Compound & Symmetry & System & Theory & Remark & Atomic volume [A^3/atom] & experiment \\
\hline
trigonal Ga$_2$Ni$_3$Mn & #164 & -1.5% (0001) biaxial strain & r2SCAN+rVV10 & - & 11.6 & - \\
orthorhombic ordered Hg$_{0.75}$Zn$_{0.25}$S$_{0.5}$Te$_{0.5}$ & #38 & - & Stillinger-Weber (force field) & - & 27.6 & - \\
tetragonal Cu$_2$AuHf$_3$ & #123 & - & SevenNet-l3i5 (machine-learned potential) & - & 18.0 & - \\
La3GaO & P4/mmm & - & vdW-DF-cx & - & 23.9 & - \\
trigonal Cd$_2$MgS$_3$ & #164 & -1% (0001) biaxial strain & DFT-r2SCAN & - & 19.2 & - \\
CaCd2Sb2 & P-3m1 & at 2 GPa & DFT-PBEsol & - & 26.7 & CaCd2Sb2 (P-3m1) at ambient pressure: volume 28.44 Å³/atom (diffraction) \\
SnSi4C & Cm & - & DFT-PBEsol & - & 18.6 & - \\
tetragonal Pd$_2$ZrCa & #123 & - & HSE12 & - & 20.8 & - \\
monoclinic SnAgAuBaGe & #5 & - & DFT-r2SCAN & - & 24.8 & - \\
trigonal PbGe$_8$Si$_3$ & #156 & 2 GPa & GFN1-xTB (tight binding) & - & 24.3 & - \\
Ti6NbMo2Ni3 & Cmmm & - & DFT-PBEsol & doubtful: it relaxed to a cell whose proportions differ from the given one's by over 8% & 14.5 & - \\
trigonal ordered Mg$_{0.5}$Zn$_{0.5}$S$_{0.75}$Te$_{0.25}$ & #156 & - & DFT-HSE06 & - & 23.6 & - \\